Relaxed structures from a DFT study of Ca on Sb's site in Sb2Se3 (Pnma)

They can include metastable forms and reference structures, such as a clean host or a free molecule. Learned potentials proposed many of the starting structures, and made any amorphous part.

A periodic cell (CaSb23Se36, charge -1), relaxed in r2SCAN+rVV10:
60
Lattice="0 0 -11.609 0 -11.9659 0 -12.0115 0 0" pbc="T T T"
Sb -4.273 -8.946 -11.172
Sb -4.294 -4.971 -11.163
Sb -4.269 -0.999 -11.172
Se -10.495 -1.141 -11.057
Se -10.493 -8.886 -11.039
Se -10.447 -5.022 -11.04
Se -6.656 -8.977 -10.103
Se -6.658 -4.984 -10.082
Se -6.657 -1 -10.113
Sb -11.636 -6.989 -9.713
Sb -11.64 -3.028 -9.734
Ca -11.973 -10.988 -9.579
Se -3.482 -10.963 -9.366
Se -3.463 -6.975 -9.358
Se -3.462 -2.98 -9.356
Se -9.462 -10.977 -8.085
Se -9.511 -6.968 -8.059
Se -9.518 -3.021 -8.074
Sb -5.637 -6.948 -7.793
Sb -5.635 -2.96 -7.786
Sb -5.663 -10.939 -7.736
Se -0.627 -9.004 -7.324
Se -0.633 -0.964 -7.321
Se -0.67 -4.979 -7.208
Se -4.455 -8.941 -6.425
Se -4.466 -4.949 -6.429
Se -4.454 -0.96 -6.419
Sb -10.226 -0.95 -6.352
Sb -10.222 -9.066 -6.343
Sb -10.291 -5.005 -6.217
Sb -1.71 -10.945 -5.312
Sb -1.733 -6.965 -5.344
Sb -1.74 -2.971 -5.342
Se -7.474 -11.007 -5.154
Se -7.531 -7.027 -5.174
Se -7.529 -3.017 -5.174
Se -11.323 -10.973 -4.318
Se -11.376 -6.993 -4.283
Se -11.384 -2.972 -4.281
Sb -6.324 -8.993 -3.799
Sb -6.389 -5.021 -3.803
Sb -6.315 -1.05 -3.804
Se -2.529 -4.971 -3.565
Se -2.492 -8.977 -3.523
Se -2.494 -0.959 -3.521
Se -8.522 -8.99 -2.258
Se -8.565 -4.994 -2.258
Se -8.516 -1 -2.26
Sb -0.329 -4.956 -2.045
Sb -0.305 -8.938 -1.909
Sb -0.304 -0.992 -1.929
Se -5.378 -10.971 -1.479
Se -5.376 -6.97 -1.484
Se -5.377 -3.007 -1.485
Se -1.555 -6.936 -0.657
Se -1.558 -2.984 -0.659
Se -1.514 -10.955 -0.56
Sb -7.763 -10.989 -0.427
Sb -7.79 -7.025 -0.438
Sb -7.792 -2.978 -0.435

A periodic cell (CaSb23Se36, charge +1), relaxed in r2SCAN+rVV10:
60
Lattice="0 0 -11.609 0 -11.9659 0 -12.0115 0 0" pbc="T T T"
Sb -4.213 -0.999 -11.251
Sb -4.286 -8.946 -11.232
Sb -4.25 -4.984 -11.185
Se -10.571 -8.878 -10.983
Se -10.45 -4.93 -10.943
Se -10.339 -0.812 -10.525
Se -6.558 -1.007 -10.154
Se -6.638 -8.975 -10.123
Se -6.623 -4.981 -10.11
Sb -11.703 -6.935 -9.716
Ca -0.279 -10.849 -9.543
Se -3.448 -10.961 -9.417
Se -3.449 -6.979 -9.388
Sb -11.68 -3.007 -9.448
Se -3.412 -2.991 -9.399
Se -9.502 -11.556 -8.629
Se -9.555 -6.978 -8.032
Se -9.474 -3.087 -7.987
Sb -5.616 -10.958 -7.771
Sb -5.611 -6.952 -7.824
Sb -5.566 -2.973 -7.812
Se -0.72 -8.98 -7.298
Se -0.669 -0.985 -7.317
Se -0.64 -4.963 -7.233
Se -4.462 -8.947 -6.431
Se -4.446 -4.969 -6.419
Se -4.437 -0.961 -6.41
Sb -10.263 -1.034 -6.345
Sb -10.402 -8.844 -6.194
Sb -10.241 -5.014 -6.217
Sb -1.728 -3.027 -5.394
Se -7.588 -11.008 -5.271
Sb -1.794 -10.889 -5.281
Sb -1.825 -6.968 -5.257
Se -7.565 -7.026 -5.209
Se -7.548 -3.037 -5.206
Se -11.306 -7.074 -4.396
Se -11.404 -10.963 -4.282
Se -11.354 -2.929 -4.322
Sb -6.405 -9.018 -3.859
Sb -6.443 -1.017 -3.86
Sb -6.402 -5.032 -3.816
Se -2.494 -8.93 -3.482
Se -2.391 -4.982 -3.515
Se -2.505 -1.002 -3.52
Se -8.562 -9 -2.257
Se -8.562 -4.989 -2.25
Se -8.589 -1.002 -2.232
Sb -0.291 -0.926 -2.167
Sb -0.224 -8.931 -1.792
Sb -0.215 -4.913 -1.826
Se -5.357 -10.977 -1.519
Se -5.383 -6.99 -1.529
Se -5.352 -3.003 -1.539
Se -1.499 -10.949 -0.645
Se -1.539 -6.889 -0.609
Se -1.373 -2.911 -0.592
Sb -7.773 -7.022 -0.456
Sb -7.73 -10.994 -0.449
Sb -7.713 -3.009 -0.439

A periodic cell (CaSb23Se36, atomic moments summing to 0.7 μB), relaxed in r2SCAN+rVV10:
60
Lattice="0 0 -11.609 0 -11.9659 0 -12.0115 0 0" pbc="T T T"
Sb -4.264 -8.955 -11.175
Sb -4.281 -4.979 -11.155
Sb -4.262 -1.008 -11.176
Se -10.496 -8.872 -11.011
Se -10.425 -4.986 -11.016
Se -10.5 -1.088 -11.017
Se -6.642 -8.986 -10.107
Se -6.644 -4.994 -10.075
Se -6.644 -1.009 -10.113
Sb -11.678 -6.954 -9.754
Sb -11.679 -3 -9.758
Ca -0.044 -10.956 -9.566
Se -3.46 -10.973 -9.374
Se -3.448 -6.987 -9.361
Se -3.444 -2.99 -9.361
Se -9.503 -10.949 -8.097
Se -9.531 -6.954 -8.072
Se -9.535 -2.99 -8.078
Sb -5.621 -6.959 -7.789
Sb -5.616 -2.97 -7.784
Sb -5.639 -10.945 -7.721
Se -0.667 -8.983 -7.311
Se -0.668 -0.949 -7.308
Se -0.702 -4.962 -7.216
Sb -10.258 -9.008 -6.366
Se -4.437 -8.951 -6.414
Se -4.454 -4.961 -6.423
Se -4.434 -0.97 -6.411
Sb -10.255 -0.923 -6.374
Sb -10.32 -4.966 -6.245
Sb -1.713 -10.936 -5.292
Sb -1.743 -6.947 -5.341
Sb -1.745 -2.959 -5.335
Se -7.484 -11.024 -5.172
Se -7.533 -7.044 -5.187
Se -7.528 -3.032 -5.19
Se -11.323 -10.956 -4.286
Se -11.372 -6.978 -4.279
Se -11.374 -2.965 -4.268
Sb -6.342 -9.005 -3.805
Sb -6.397 -5.031 -3.811
Sb -6.327 -1.058 -3.812
Se -2.485 -8.964 -3.502
Se -2.517 -4.965 -3.544
Se -2.486 -0.967 -3.499
Se -8.53 -8.999 -2.254
Se -8.567 -5.002 -2.26
Se -8.522 -1.012 -2.261
Sb -0.31 -4.967 -2.06
Sb -0.307 -8.954 -1.918
Sb -0.302 -0.996 -1.929
Se -5.368 -10.984 -1.488
Se -5.364 -6.984 -1.497
Se -5.366 -3.022 -1.497
Se -1.515 -10.958 -0.574
Se -1.531 -6.938 -0.648
Se -1.534 -2.99 -0.648
Sb -7.746 -11.004 -0.431
Sb -7.767 -7.033 -0.446
Sb -7.768 -2.99 -0.447

A periodic cell (CaSb23Se36, charge -1), relaxed in r2SCAN+rVV10:
60
Lattice="0 0 -11.609 0 -11.9659 0 -12.0115 0 0" pbc="T T T"
Sb -4.359 -9.022 -11.32
Sb -4.36 -0.897 -11.313
Sb -4.218 -4.949 -11.06
Se -10.491 -9.075 -10.984
Se -10.499 -1.008 -10.981
Se -10.489 -5.037 -10.949
Se -6.643 -8.917 -10.075
Se -6.601 -4.972 -10.057
Se -6.643 -1.018 -10.076
Sb -11.731 -11.018 -9.607
Sb -11.66 -7.021 -9.571
Sb -11.671 -3.049 -9.566
Se -3.467 -10.947 -9.448
Se -3.392 -6.967 -9.38
Se -3.41 -2.97 -9.362
Se -9.53 -10.995 -8.072
Se -9.469 -7.022 -8.066
Se -9.477 -3.007 -8.066
Sb -5.576 -10.936 -7.821
Sb -5.542 -6.952 -7.828
Sb -5.569 -2.966 -7.803
Se -0.59 -5.01 -7.358
Se -0.628 -8.987 -7.295
Se -0.628 -1.015 -7.297
Se -4.436 -8.964 -6.419
Se -4.441 -4.944 -6.376
Se -4.441 -0.938 -6.422
Sb -10.231 -5.024 -6.253
Sb -10.246 -9.014 -6.241
Sb -10.25 -1.034 -6.238
Sb -1.748 -10.965 -5.371
Sb -1.742 -6.983 -5.344
Sb -1.745 -2.985 -5.347
Se -7.606 -10.982 -5.17
Se -7.537 -6.997 -5.219
Se -7.537 -2.989 -5.213
Se -11.346 -3.018 -4.35
Se -11.356 -10.984 -4.338
Se -11.347 -6.989 -4.343
Sb -6.397 -4.999 -3.87
Sb -6.496 -8.996 -3.728
Sb -6.493 -0.989 -3.732
Se -2.481 -8.965 -3.56
Se -2.479 -1.011 -3.564
Se -2.462 -4.985 -3.542
Se -8.576 -4.976 -2.277
Se -8.655 -8.921 -2.221
Se -8.651 -1.036 -2.216
Sb -0.289 -8.94 -1.997
Sb -0.291 -4.963 -1.95
Sb -0.291 -0.98 -1.989
Se -5.365 -10.953 -1.478
Se -5.41 -6.973 -1.542
Se -5.406 -2.978 -1.53
Se -1.493 -10.941 -0.667
Se -1.503 -6.958 -0.646
Se -1.506 -2.959 -0.646
Sb -7.788 -6.984 -0.494
Sb -7.785 -2.975 -0.49
Ca -7.993 -10.961 -0.139

A periodic cell (CaSb23Se36, charge +1), relaxed in r2SCAN+rVV10:
60
Lattice="0 0 -11.609 0 -11.9659 0 -12.0115 0 0" pbc="T T T"
Ca -8.278 -11.136 -11.316
Sb -4.259 -8.933 -11.176
Sb -4.273 -4.93 -11.229
Se -10.507 -9.068 -11.077
Se -10.482 -5.015 -11
Se -10.61 -1.019 -11.034
Sb -4.31 -0.999 -10.943
Se -6.622 -4.97 -10.087
Se -6.607 -8.937 -10.008
Se -6.654 -1.056 -9.871
Sb -11.771 -10.982 -9.639
Sb -11.621 -7.008 -9.613
Sb -11.697 -3.069 -9.587
Se -3.431 -6.978 -9.411
Se -3.44 -10.964 -9.291
Se -3.46 -2.912 -9.306
Se -9.545 -10.992 -8.159
Se -9.45 -7.01 -8.108
Se -9.49 -2.996 -8.101
Sb -5.639 -6.876 -7.901
Sb -5.654 -11.031 -7.803
Sb -5.651 -2.969 -7.623
Se -0.627 -8.972 -7.355
Se -0.587 -5.011 -7.405
Se -0.621 -1.001 -7.338
Se -4.431 -8.906 -6.518
Se -4.382 -4.977 -6.446
Sb -10.262 -8.981 -6.289
Sb -10.237 -4.993 -6.289
Sb -10.256 -1.037 -6.283
Se -4.486 -0.947 -6.344
Sb -1.715 -10.968 -5.413
Sb -1.712 -6.959 -5.373
Sb -1.737 -2.98 -5.383
Se -7.566 -10.927 -5.22
Se -7.564 -6.98 -5.206
Se -7.518 -3.016 -5.165
Se -11.345 -10.975 -4.368
Se -11.318 -6.985 -4.379
Se -11.332 -3 -4.401
Sb -6.083 -8.942 -4.28
Sb -6.359 -4.977 -3.822
Sb -6.517 -0.916 -3.662
Se -2.486 -8.948 -3.616
Se -2.464 -4.975 -3.582
Se -2.508 -1.004 -3.616
Se -8.53 -5.088 -2.266
Se -8.714 -1.054 -2.214
Se -7.873 -9.354 -1.974
Sb -0.355 -8.946 -2.009
Sb -0.319 -4.94 -1.959
Sb -0.353 -0.955 -2.021
Se -5.913 -10.665 -1.562
Se -5.428 -2.961 -1.516
Se -5.253 -6.928 -1.389
Se -1.603 -10.925 -0.723
Se -1.528 -6.937 -0.661
Se -1.549 -2.946 -0.668
Sb -7.869 -3.044 -0.607
Sb -7.608 -7.042 -0.283

A periodic cell (CaSb23Se36, atomic moments summing to 0.5 μB), relaxed in r2SCAN+rVV10 with forces of up to 0.12 eV/Å left:
60
Lattice="0 0 -11.609 0 -11.9659 0 -12.0115 0 0" pbc="T T T"
Ca -8.276 -11.131 -11.32
Sb -4.253 -8.927 -11.196
Sb -4.273 -4.929 -11.245
Se -10.504 -9.066 -11.095
Se -10.484 -5.01 -10.998
Se -10.607 -1.021 -11.029
Sb -4.305 -0.99 -10.939
Se -6.629 -4.969 -10.097
Se -6.624 -8.933 -9.988
Se -6.656 -1.049 -9.876
Sb -11.813 -10.988 -9.657
Sb -11.631 -7.011 -9.619
Sb -11.716 -3.069 -9.584
Se -3.421 -6.968 -9.415
Se -3.463 -10.948 -9.296
Se -3.474 -2.918 -9.303
Se -9.555 -10.988 -8.17
Se -9.459 -7.013 -8.114
Se -9.477 -3.003 -8.105
Sb -5.639 -6.867 -7.918
Sb -5.695 -11.034 -7.798
Sb -5.669 -2.967 -7.614
Se -0.581 -5.016 -7.406
Se -0.617 -0.997 -7.357
Se -0.643 -8.972 -7.347
Se -4.436 -8.912 -6.532
Se -4.388 -4.966 -6.442
Sb -10.272 -8.988 -6.293
Sb -10.229 -4.984 -6.281
Sb -10.242 -1.037 -6.308
Se -4.493 -0.949 -6.35
Sb -1.722 -10.965 -5.39
Sb -1.725 -6.97 -5.368
Sb -1.732 -2.979 -5.382
Se -7.548 -10.924 -5.218
Se -7.557 -6.972 -5.22
Se -7.519 -3.015 -5.155
Se -11.342 -10.971 -4.361
Se -11.328 -6.982 -4.368
Se -11.329 -2.998 -4.399
Sb -6.06 -8.94 -4.295
Sb -6.366 -5.004 -3.817
Sb -6.504 -0.931 -3.672
Se -2.497 -8.95 -3.608
Se -2.463 -4.961 -3.577
Se -2.499 -1.008 -3.597
Se -8.536 -5.093 -2.26
Se -8.695 -1.046 -2.195
Se -7.864 -9.355 -1.957
Sb -0.321 -8.951 -2.009
Sb -0.308 -4.934 -1.962
Sb -0.323 -0.972 -2.003
Se -5.868 -10.657 -1.56
Se -5.422 -2.958 -1.523
Se -5.253 -6.926 -1.393
Se -1.6 -10.919 -0.706
Se -1.521 -6.948 -0.676
Sb -7.873 -3.052 -0.602
Se -1.543 -2.946 -0.647
Sb -7.616 -7.065 -0.27

A periodic cell (CaSb47Se72, atomic moments summing to 0.7 μB), relaxed in r2SCAN+rVV10:
120
Lattice="0 11.9659 11.609 0 11.9659 -11.609 -12.0115 0 11.609" pbc="T T T"
Ca -0.055 12.981 -9.602
Se -0.648 10.985 -7.416
Se -0.647 14.96 -7.413
Sb -1.751 8.957 -5.368
Sb -1.702 12.978 -5.432
Sb -6.337 10.955 -3.841
Se -2.541 7.015 -3.572
Se -2.519 11.008 -3.6
Se -2.517 14.941 -3.604
Se -8.525 10.98 -2.298
Sb -0.345 7.056 -2.048
Sb -0.367 11.004 -2.035
Sb -0.366 14.935 -2.037
Sb -0.341 18.885 -2.045
Sb -0.302 3.039 -1.896
Se -5.377 8.991 -1.531
Se -5.397 12.973 -1.51
Se -5.379 16.959 -1.528
Se -1.558 5.063 -0.664
Se -1.537 9.029 -0.662
Se -1.54 16.922 -0.672
Se -1.556 20.892 -0.673
Se -1.548 12.977 -0.639
Sb -7.774 9.004 -0.487
Sb -7.778 12.967 -0.459
Sb -4.268 7.019 0.425
Sb -4.284 10.99 0.42
Sb -4.287 14.971 0.421
Sb -4.27 18.946 0.425
Se -10.527 10.854 0.535
Se -6.646 7.005 1.482
Se -6.68 10.982 1.462
Se -6.682 14.963 1.465
Se -3.461 5.019 2.219
Se -3.483 9.009 2.232
Se -3.509 12.977 2.23
Se -3.485 16.949 2.23
Se -3.466 20.944 2.219
Se -9.464 12.971 3.424
Se -9.493 8.967 3.466
Se -9.494 16.982 3.469
Sb -5.631 5.018 3.777
Sb -5.649 9.001 3.811
Sb -5.671 12.986 3.826
Sb -5.651 16.97 3.813
Sb -5.637 20.961 3.775
Se -0.67 7.016 4.331
Se -0.647 10.989 4.338
Se -0.648 14.963 4.337
Se -0.674 18.933 4.328
Sb -10.239 11.046 5.149
Sb -10.238 14.907 5.148
Se -4.434 3.036 5.154
Se -4.464 7.013 5.155
Se -4.473 10.995 5.177
Se -4.472 14.974 5.176
Se -4.466 18.964 5.152
Se -4.436 22.94 5.151
Sb -10.298 7.03 5.339
Sb -10.296 18.927 5.345
Sb -1.748 5.035 6.238
Sb -1.726 9.016 6.239
Sb -1.73 16.936 6.246
Se -7.493 0.998 6.389
Se -7.528 4.987 6.404
Se -7.543 8.985 6.4
Se -7.519 12.971 6.429
Sb -1.748 12.977 6.361
Se -7.538 16.945 6.396
Se -7.529 20.941 6.398
Se -11.34 12.974 7.226
Se -11.36 5.011 7.322
Se -11.381 9.005 7.288
Se -11.377 16.942 7.283
Sb -6.337 3.002 7.775
Sb -6.367 6.984 7.76
Sb -6.339 10.969 7.761
Sb -6.33 14.963 7.765
Sb -6.361 18.945 7.75
Se -2.536 6.971 8.033
Se -2.517 10.975 8.098
Se -2.52 14.974 8.103
Se -8.529 2.996 9.316
Se -8.537 7.005 9.324
Se -8.517 10.98 9.337
Se -8.51 14.969 9.336
Se -8.531 18.939 9.317
Sb -0.298 10.938 9.705
Se -5.346 8.981 10.099
Se -5.338 12.98 10.085
Se -5.34 16.978 10.095
Se -1.524 12.973 11.006
Sb -7.778 4.961 11.131
Sb -7.736 8.973 11.139
Sb -7.723 12.966 11.128
Sb -7.728 16.964 11.135
Sb -4.247 10.969 12.009
Sb -4.25 14.999 12.008
Se -10.526 3.134 12.139
Se -10.45 7.094 12.178
Se -10.454 11 12.23
Se -10.451 14.943 12.227
Se -10.446 18.852 12.175
Se -6.647 6.983 13.093
Se -6.616 10.983 13.085
Se -6.617 14.973 13.085
Sb -11.666 5.062 13.432
Sb -11.667 20.896 13.436
Sb -11.648 9.031 13.577
Sb -11.65 12.979 13.586
Sb -11.646 16.926 13.573
Se -3.44 12.986 13.82
Se -9.493 8.985 15.168
Se -9.492 12.978 15.178
Se -9.49 16.967 15.164
Sb -5.603 12.99 15.45
Sb -10.276 10.985 16.981
Sb -10.277 14.98 16.981
Se -11.359 8.974 18.93
Se -11.342 12.977 18.954

A periodic cell (CaSb47Se72, charge -1), relaxed in r2SCAN+rVV10:
120
Lattice="0 11.9659 11.609 0 11.9659 -11.609 -12.0115 0 11.609" pbc="T T T"
Ca -0.001 12.962 -9.605
Se -0.615 10.979 -7.388
Se -0.614 14.942 -7.389
Sb -1.733 8.943 -5.372
Sb -1.689 12.963 -5.423
Sb -6.326 10.951 -3.825
Se -2.523 6.987 -3.574
Se -2.512 10.987 -3.594
Se -2.51 14.938 -3.594
Se -8.507 10.967 -2.279
Sb -0.33 7.027 -2.04
Sb -0.352 10.985 -2.036
Sb -0.351 14.933 -2.035
Sb -0.332 18.888 -2.039
Sb -0.282 3.021 -1.902
Se -5.363 8.975 -1.517
Se -5.378 12.961 -1.499
Se -5.366 16.947 -1.515
Se -1.541 5.035 -0.665
Se -1.52 9.005 -0.659
Se -1.523 16.914 -0.659
Se -1.542 20.883 -0.665
Se -1.527 12.961 -0.641
Sb -7.762 8.991 -0.462
Sb -7.76 12.956 -0.438
Sb -4.25 7.001 0.423
Sb -4.258 10.974 0.423
Sb -4.261 14.956 0.424
Sb -4.251 18.932 0.426
Se -10.509 10.837 0.532
Se -6.628 6.982 1.483
Se -6.651 10.968 1.471
Se -6.652 14.953 1.474
Se -3.456 4.999 2.223
Se -3.468 8.988 2.236
Se -3.485 12.962 2.235
Se -3.469 16.938 2.236
Se -3.457 20.929 2.225
Se -9.462 8.946 3.484
Se -9.446 12.96 3.457
Se -9.46 16.976 3.484
Sb -5.627 4.991 3.781
Sb -5.642 8.978 3.809
Sb -5.658 12.964 3.822
Sb -5.64 16.951 3.81
Sb -5.631 20.94 3.78
Se -0.64 7.003 4.33
Se -0.624 10.977 4.326
Se -0.626 14.946 4.324
Se -0.64 18.917 4.333
Se -4.433 3.004 5.157
Se -4.453 6.983 5.153
Sb -10.2 11.029 5.186
Se -4.453 10.968 5.164
Sb -10.199 14.891 5.187
Se -4.452 14.954 5.163
Se -4.454 18.943 5.153
Se -4.435 22.922 5.155
Sb -10.265 7.009 5.354
Sb -10.266 18.914 5.352
Sb -1.731 5.015 6.234
Sb -1.717 9.002 6.245
Sb -1.719 16.92 6.248
Sb -1.739 12.964 6.339
Se -7.49 0.994 6.406
Se -7.518 4.98 6.415
Se -7.523 8.977 6.413
Se -7.493 12.958 6.437
Se -7.522 16.941 6.413
Se -7.517 20.938 6.415
Se -11.325 12.962 7.229
Se -11.353 4.987 7.318
Se -11.37 8.984 7.285
Se -11.369 16.94 7.282
Sb -6.328 2.995 7.786
Sb -6.35 6.973 7.772
Sb -6.319 10.956 7.778
Sb -6.316 14.954 7.777
Sb -6.349 18.938 7.77
Se -2.523 6.968 8.034
Se -2.5 10.964 8.09
Se -2.503 14.957 8.093
Se -8.509 2.982 9.331
Se -8.517 6.99 9.335
Se -8.5 10.965 9.343
Se -8.498 14.952 9.342
Se -8.517 18.928 9.333
Sb -0.282 10.927 9.704
Se -5.337 8.962 10.105
Se -5.336 12.961 10.095
Se -5.337 16.958 10.105
Se -1.511 12.959 11.007
Sb -7.765 4.953 11.149
Sb -7.721 12.957 11.143
Sb -7.726 8.963 11.152
Sb -7.726 16.951 11.152
Sb -4.238 10.952 12.013
Sb -4.236 14.977 12.012
Se -10.51 3.12 12.141
Se -10.438 7.08 12.181
Se -10.449 10.989 12.226
Se -10.447 14.935 12.228
Se -10.437 18.846 12.18
Se -6.629 6.972 13.093
Se -6.609 10.972 13.089
Se -6.608 14.953 13.087
Sb -11.618 5.039 13.463
Sb -11.62 20.888 13.461
Sb -11.625 9.009 13.588
Sb -11.631 12.963 13.595
Sb -11.623 16.92 13.587
Se -3.437 12.962 13.824
Se -9.47 8.975 15.166
Se -9.473 12.963 15.174
Se -9.472 16.948 15.169
Sb -5.608 12.967 15.444
Sb -10.26 10.967 16.988
Sb -10.264 14.955 16.991
Se -11.352 8.97 18.927
Se -11.337 12.961 18.932

A periodic cell (CaSb47Se72, charge +1), relaxed in r2SCAN+rVV10:
120
Lattice="0 11.9659 11.609 0 11.9659 -11.609 -12.0115 0 11.609" pbc="T T T"
Ca -0.275 13.097 -9.531
Se -0.657 10.973 -7.34
Se -0.707 14.986 -7.334
Sb -1.765 8.969 -5.337
Sb -1.756 13.002 -5.289
Sb -6.391 10.964 -3.799
Se -2.519 7.018 -3.53
Se -2.522 10.99 -3.529
Se -2.503 15.008 -3.521
Se -8.564 10.979 -2.218
Sb -0.317 7.029 -1.988
Sb -0.326 11.008 -2
Sb -0.31 14.95 -1.956
Sb -0.263 3.037 -1.795
Sb -0.253 18.966 -1.81
Se -5.359 8.972 -1.517
Se -5.362 12.966 -1.495
Se -5.369 16.962 -1.498
Se -1.561 5.066 -0.633
Se -1.509 9.016 -0.631
Se -1.513 12.993 -0.626
Se -1.504 16.958 -0.572
Se -1.367 20.985 -0.563
Sb -7.718 8.971 -0.422
Sb -7.738 12.967 -0.434
Sb -4.249 6.986 0.444
Sb -4.214 10.973 0.416
Sb -4.26 14.973 0.443
Sb -4.236 18.956 0.441
Se -10.337 11.156 1.107
Se -6.631 6.984 1.495
Se -6.58 10.962 1.476
Se -6.642 14.97 1.499
Se -3.465 5 2.239
Se -3.439 8.982 2.239
Se -3.453 12.969 2.235
Se -3.447 20.949 2.239
Se -3.464 16.961 2.251
Se -9.483 12.38 2.989
Se -9.521 17.023 3.527
Se -9.433 8.83 3.654
Sb -5.62 5.001 3.814
Sb -5.595 8.988 3.82
Sb -5.631 12.963 3.794
Sb -5.639 16.967 3.803
Sb -5.617 20.952 3.801
Se -0.623 18.927 4.345
Se -0.646 7.054 4.36
Se -0.642 10.992 4.354
Se -0.646 14.956 4.37
Se -4.434 3.021 5.196
Se -4.431 6.984 5.189
Sb -10.246 10.906 5.225
Se -4.437 10.988 5.177
Se -4.474 14.956 5.168
Se -4.465 18.952 5.181
Se -4.448 22.934 5.207
Sb -10.208 19.041 5.259
Sb -10.413 15.133 5.416
Sb -10.288 6.895 5.505
Sb -1.69 8.975 6.213
Sb -1.777 5.065 6.284
Sb -1.757 13.021 6.289
Sb -1.789 16.904 6.348
Se -7.513 1.014 6.418
Se -7.514 4.999 6.447
Se -7.523 8.975 6.423
Se -7.598 12.96 6.367
Se -7.564 16.948 6.404
Se -7.548 20.942 6.431
Se -11.286 16.924 7.2
Se -11.367 9.016 7.286
Se -11.37 12.999 7.312
Se -11.391 4.975 7.351
Sb -6.39 10.994 7.743
Sb -6.392 14.941 7.735
Sb -6.346 3.003 7.82
Sb -6.334 6.985 7.806
Sb -6.384 18.941 7.785
Se -2.401 6.961 8.107
Se -2.525 10.968 8.09
Se -2.508 14.965 8.126
Se -8.529 2.991 9.367
Se -8.509 7.002 9.356
Se -8.527 10.984 9.355
Se -8.532 14.954 9.358
Se -8.535 18.944 9.377
Sb -0.321 11.002 9.453
Se -5.332 8.997 10.1
Se -5.345 12.973 10.111
Se -5.358 16.947 10.103
Se -1.512 12.962 10.987
Sb -7.76 4.979 11.17
Sb -7.714 8.987 11.159
Sb -7.726 12.97 11.166
Sb -7.739 16.945 11.169
Sb -4.242 10.975 12.006
Sb -4.268 14.983 12.003
Se -10.58 3.14 12.23
Se -10.443 7.098 12.196
Se -10.452 11.022 12.235
Se -10.451 14.953 12.256
Se -10.447 18.922 12.322
Se -6.618 6.998 13.103
Se -6.599 10.989 13.098
Se -6.623 14.961 13.107
Sb -11.679 5.103 13.483
Sb -11.663 9.049 13.552
Sb -11.647 12.983 13.614
Sb -11.645 16.929 13.63
Se -3.448 12.979 13.837
Sb -11.642 20.878 13.822
Se -9.478 9.049 15.134
Se -9.478 12.985 15.183
Se -9.475 16.935 15.217
Sb -5.602 12.978 15.486
Sb -10.272 11.014 17.02
Sb -10.247 14.959 16.979
Se -11.349 9.007 18.952
Se -11.378 12.974 18.957

A periodic cell (CaSb23Se36, charge +1), relaxed in r2SCAN+rVV10 with forces of up to 0.14 eV/Å left:
60
Lattice="0 0 -11.609 0 -11.9659 0 -12.0115 0 0" pbc="T T T"
Sb -4.272 -9.022 -11.269
Sb -4.26 -0.999 -11.248
Sb -4.188 -5.008 -11.071
Se -10.393 -5.026 -10.986
Se -10.441 -8.992 -10.861
Se -10.457 -1.044 -10.885
Se -6.657 -5.022 -10.273
Se -6.634 -8.985 -10.156
Se -6.629 -1.062 -10.154
Sb -11.594 -3.018 -9.683
Ca -0.144 -10.989 -9.594
Sb -11.577 -7.026 -9.635
Se -3.386 -10.991 -9.475
Se -3.446 -6.973 -9.395
Se -3.445 -3.053 -9.387
Se -9.467 -6.981 -7.965
Se -9.496 -3.013 -7.979
Sb -5.529 -10.969 -7.781
Sb -5.602 -6.989 -7.766
Sb -5.611 -2.981 -7.767
Se -8.959 -10.947 -7.525
Se -0.553 -9.05 -7.277
Se -0.586 -0.933 -7.251
Se -0.655 -4.985 -7.178
Se -4.347 -8.947 -6.495
Se -4.351 -1.035 -6.496
Se -4.445 -4.978 -6.416
Sb -10.258 -5.001 -6.213
Sb -10.269 -8.896 -6.084
Sb -10.288 -1.122 -6.085
Se -7.515 -11.036 -5.535
Sb -1.725 -10.953 -5.271
Sb -1.749 -6.926 -5.304
Sb -1.753 -2.992 -5.331
Se -7.485 -7.036 -5.201
Se -7.492 -3.054 -5.202
Se -11.365 -10.969 -4.202
Se -11.384 -6.975 -4.232
Se -11.387 -2.998 -4.249
Sb -6.35 -5.044 -3.815
Sb -6.424 -8.919 -3.687
Sb -6.452 -1.151 -3.704
Se -2.493 -8.952 -3.483
Se -2.491 -4.97 -3.521
Se -2.482 -0.996 -3.489
Se -8.62 -9.077 -2.261
Se -8.574 -5.032 -2.305
Se -8.63 -0.977 -2.261
Sb -0.311 -8.945 -1.923
Sb -0.313 -4.976 -1.909
Sb -0.286 -1.001 -1.931
Se -5.451 -7.127 -1.706
Se -5.453 -2.912 -1.718
Se -5.388 -11.004 -1.458
Se -1.519 -10.969 -0.611
Se -1.516 -6.937 -0.58
Se -1.514 -2.995 -0.588
Sb -7.824 -7.05 -0.482
Sb -7.822 -3.036 -0.492
Sb -7.767 -11.02 -0.334
